Simulation summary

Hf₂TaV₃C₄ (P3̄m1) (with the lattice vectors of Ti₂TaV₃C₄) was studied in r2SCAN, where its mean distance to the nearest neighbour equals 2.076 Å and its mean distance from the Hf site to its 3 nearest neighbours equals 2.139 Å.

2H-BaNiO₃ (P6₃/mmc) (+2% (0001) biaxial strain) was studied in PBEsol, where its mean electron mass equals 1.41 electron masses.

CuMn₂IO₆ (R3) was studied in HISS, where its net moment equals 0.80 μB per atom.

Within r2SCAN, PdCu₃Au₃In₅ (P3m1) is found to have a density of states within about 0.4 eV of the Fermi level of 0.341 states/eV per atom.

NaScTe₂ (R3̄m) was studied in PBEsol, where its hole mass (harmonic mean over directions) equals 0.257 m_e.

Within LDA, ordered Sc₀.₅Ga₀.₅N (P3̄m1) is found to have a mean electron mass of 0.30 electron masses.

Ga₂Al₄P₃Sb₃ (P4̄m2) (-3.6% (001) biaxial strain, out-of-plane dimension fixed) was studied in PBEsol+D3 (remark: doubtful: the gap is so narrow that the bands may be inverted), where its mean electron mass equals 0.26 electron masses.

cubic Laves phase ZrFe₂ was studied in MS-B86bl, where its volume equals 14.4 Å³ per atom. As measured, it has a volume of 14.83 Å³/atom (diffraction).